Computed values

When ZrTiN2 [R-3m] is calculated with GGA-PBEsol, the density of states within about 0.2 eV of the Fermi level is 0.387 states/eV per atom and the mean Fermi velocity is 6.879 10⁵ m/s.
We ran revPBE on Al2B2N3Sb [Amm2, orthorhombic] (at a pressure of 4 GPa) and found that its density of states within about 0.2 eV of the Fermi level is 0.161 states/eV per atom.
We ran r²SCAN+rVV10 on Sb2Se [P4/nmm, tetragonal] and found that its density of states within about 0.2 eV of the Fermi level is 0.378 states/eV per atom.
We ran AM05 on HfMoN4W2 [P-3m1, trigonal] ((10-10) biaxial strain, ε = +1.5%) and found that its density of states within about 0.2 eV of the Fermi level is 0.361 states/eV per atom.
When Fe2Pt3Pd3 [P4mm] (+2.4% biaxial strain in the (001) plane) is calculated with TPSS, the density of states within about 0.2 eV of the Fermi level is 0.956 states/eV per atom, the spin polarisation near the Fermi level is -38.11 % and the largest spin moment on one atom is 3.262 μB.
When HfMoN2 [P-3m1] (+1% biaxial strain in the (11-20) plane) is calculated with GGA-PBE, the density of states within about 0.2 eV of the Fermi level is 0.282 states/eV per atom, the energy relative to the unstrained cell is 4.253 meV/atom and the mean in-plane stress, positive in tension is 6.209 GPa.
We ran PBE+D3(BJ) on AgZn [Pm-3m] (on the lattice of AgCd) and found that its density of states within about 0.2 eV of the Fermi level is 0.271 states/eV per atom and its mean Fermi velocity is 13.80 10⁵ m/s.
When NiAs-type FeSe ((0001) biaxial strain, ε = -0.75%) is calculated with revTPSS, the density of states within about 0.2 eV of the Fermi level is 1.010 states/eV per atom, the mean Fermi velocity is 3.183 10⁵ m/s, the spin polarisation near the Fermi level is -42.48 % and the largest spin moment on one atom is 2.372 μB.
When B2FeNi [Pmc21, orthorhombic] (-0.8% uniaxial deformation along [010]) is calculated with LDA (remark: doubtful), the density of states within about 0.2 eV of the Fermi level is 0.233 states/eV per atom.
When epsilon-Ti2N [P42/mnm] (-0.5% biaxial strain in the (001) plane) is calculated with GGA-PBE, the density of states within about 0.2 eV of the Fermi level is 0.491 states/eV per atom, the energy relative to the unstrained cell is 0.928 meV/atom and the mean in-plane stress, positive in tension is -2.248 GPa.
We ran r²SCAN on BC2As [Pmm2] and found that its density of states within about 0.2 eV of the Fermi level is 0.010 states/eV per atom.
When LiCdB2 [P-6m2] (at 6 GPa) is calculated with GGA-PBEsol, the density of states within about 0.2 eV of the Fermi level is 0.210 states/eV per atom and the mean Fermi velocity is 8.945 10⁵ m/s.
We ran GGA-PBE on CoIr2NiSi4 [Pm, monoclinic] ([001]–[010] shear strain: +1.8%) (remark: doubtful) and found that its density of states within about 0.2 eV of the Fermi level is 0.251 states/eV per atom.
We ran r²SCAN on PtNiAl3 [P3m1] (at 4 GPa) and found that its density of states within about 0.2 eV of the Fermi level is 0.189 states/eV per atom.
We ran LDA on In3Ge2 [C2/m] (on the lattice of In3Sn2) and found that its density of states within about 0.2 eV of the Fermi level is 0.496 states/eV per atom.
When C2NbV [P-6m2, hexagonal] ((0001) biaxial strain, ε = -1.5%) is calculated with GGA-PBE, the density of states within about 0.2 eV of the Fermi level is 0.769 states/eV per atom, the mean Fermi velocity is 2.961 10⁵ m/s, the spin polarisation near the Fermi level is 2.66 %, the largest spin moment on one atom is 0.481 μB, the energy relative to the unstrained cell is 9.608 meV/atom and the mean in-plane stress, positive in tension is -9.139 GPa.
When fluorite-type GeO2 is calculated with MS2 (remark: doubtful), the density of states within about 0.2 eV of the Fermi level is 0.041 states/eV per atom.
When ReSe4Sn [P2/m, monoclinic] is calculated with r²SCAN+rVV10 (remark: doubtful: the run may have ended in a false, metastable or unconverged electronic or spin state), the density of states within about 0.2 eV of the Fermi level is 0.413 states/eV per atom, the spin polarisation near the Fermi level is 18.68 % and the largest spin moment on one atom is 1.463 μB.
When Co [Fm-3m] is calculated with r²SCAN+rVV10, the density of states within about 0.2 eV of the Fermi level is 0.647 states/eV per atom, the mean Fermi velocity is 5.377 10⁵ m/s, the spin polarisation near the Fermi level is -61.32 %, the shear modulus (Hill average) is 112.1 GPa, the Young's modulus (Hill average) is 288.1 GPa and the elastic constant C11 is 297.8 GPa. When Co (Fm-3m) is measured, the Young's modulus is 199.7 GPa (β (fcc), 298 K) and the C11 is 225 GPa (298 K). When Co (P63/mmc) is measured, the shear modulus is 75 GPa.
When HfMo2 [Fd-3m, cubic] is calculated with r²SCAN, the density of states within about 0.2 eV of the Fermi level is 0.485 states/eV per atom.
When CuSe [P63mc, hexagonal] is calculated with PBE+D3, the density of states within about 0.2 eV of the Fermi level is 0.813 states/eV per atom and the mean Fermi velocity is 4.405 10⁵ m/s.
We ran GGA-PBE on Al2CoPt [Fm-3m, cubic] (keeping the CoNiAl2 lattice) and found that its density of states within about 0.2 eV of the Fermi level is 0.357 states/eV per atom, its mean Fermi velocity is 5.592 10⁵ m/s, its spin polarisation near the Fermi level is -3.32 %, its shear modulus (Hill average) is 103.2 GPa, its Young's modulus (Hill average) is 275.7 GPa and its elastic constant C11 is 358.4 GPa.
When N5Nb2Ti2V [I4mm, tetragonal] ((100) biaxial strain, ε = +2%) is calculated with GGA-PBEsol, the density of states within about 0.2 eV of the Fermi level is 0.521 states/eV per atom and the mean in-plane stress, positive in tension is 9.893 GPa.
We ran r²SCAN on beta-NiZn [Pm-3m, cubic] and found that its density of states within about 0.2 eV of the Fermi level is 0.562 states/eV per atom and its mean Fermi velocity is 4.760 10⁵ m/s.